Computed values

## zirconium monophosphide [Fm-3m], at 7.5 GPa
DFT (PBEsol) results
theoretical band gap E_g: 0.00 eV

## Tl2MgZnH6 [Fm-3m], +1.6% biaxial strain in the (110) plane
HSEsol results
remark: doubtful: the step to a band edge, which was taken from another method's bands, may not hold here
theoretical band gap E_g: 1.40 eV

## TaSbO5 [Pm]
DFT (PBE) results
theoretical band gap E_g: 0.63 eV

## rutile TiO2 [P42/mnm], +4.5% shear strain between [100] and [001]
GFN1-xTB (tight binding) results
theoretical band gap E_g: 1.45 eV
experiment: unstrained TiO2 (rutile, P42/mnm): band gap = 3.05 eV (approximate)

## Mo2SeS3, two-dimensional (2D) nanosheet, +1.6% equibiaxial in-plane strain
DFT (PBEsol) results
theoretical band gap E_g: 1.27 eV

## hexagonal InGaO3
HSE06 hybrid DFT results
theoretical band gap E_g: 3.24 eV
experiment: InGaO3 (β-Ga2O3 type, C2/m): band gap = 3.3 eV (approximate)

## Sc2InN3 [Immm], under biaxial strain of -2.4% in the (001) plane
DFT-LDA results
theoretical band gap E_g: 0.86 eV

## YScGaN3 [P3m1]
PBE0 results
theoretical band gap E_g: 2.60 eV

## Ti2S3Se [P3m1]
DFT (PBEsol) results
theoretical band gap E_g: 0.00 eV

## Pb2ZrHfO6 [Pmm2], +2% biaxial strain in the (001) plane
HSE06@PBE results
theoretical band gap E_g: 3.18 eV

## Ni3Sn4 [C2/m], -3% biaxial strain in the (100) plane, other dimensions held
DFT (PBEsol) results
theoretical band gap E_g: 0.00 eV
experiment: unstrained Ni3Sn4 (C2/m): band gap = 0 eV (metallic, no gap)

## YSc2InN4 [Pmm2], +2.4% biaxial strain in the (001) plane
HSEsol results
theoretical band gap E_g: 1.72 eV

## MnP-type platinum monogermanide, sheared by +3.6% between the [001] and [100] axes
optB88-vdW results
theoretical band gap E_g: 0.00 eV
experiment: unstrained PtGe (B31, Pnma): band gap = 0 eV (a metal, no gap)

## germanium monosulfide, two-dimensional (2D) nanosheet
HSE06@PBE results
theoretical band gap E_g: 1.90 eV

## Sn2PtSSe5, two-dimensional (2D) nanosheet, +3% equibiaxial in-plane strain
PBE0@PBE results
theoretical band gap E_g: 2.47 eV

## perovskite cadmium metastannate, uniaxial [010] strain of +2.25%, laterally clamped
HSE06@PBE results
theoretical band gap E_g: 2.30 eV
experiment: unstrained CdSnO3 (Pnma): band gap = 3.0 eV (powder)

## NbWS2Se2 [P-6m2], under biaxial strain of +3% in the (0001) plane
PBE+D3(BJ) results
theoretical band gap E_g: 0.00 eV

## ScCr5Sn2C2 [I4/mmm]
DFT (PBE) results
theoretical band gap E_g: 0.00 eV

## Mg2CdCaSe4 [Cm], +3% biaxial (001) strain at constant perpendicular cell length
r2SCAN meta-GGA results
theoretical band gap E_g: 2.27 eV

## ZrTi3N4 [C2/m], uniaxial strain ∥ [001]: -0.75%
WC results
theoretical band gap E_g: 0.00 eV

## NbMo5 [Cmmm]
DFT (PBE) results
theoretical band gap E_g: 0.00 eV

## SnSiO4 [Cmmm], at 4 GPa
GW (G₀W₀@PBE) results
theoretical band gap E_g: 4.01 eV

## Ga3PAs2 [Cmc21]
optB86b-vdW results
theoretical band gap E_g: 0.85 eV

## rutile germanium oxide
DFT (PBE) results
theoretical band gap E_g: 2.07 eV
experiment: band gap = 4.68 eV (rutile, 10 K, optical absorption)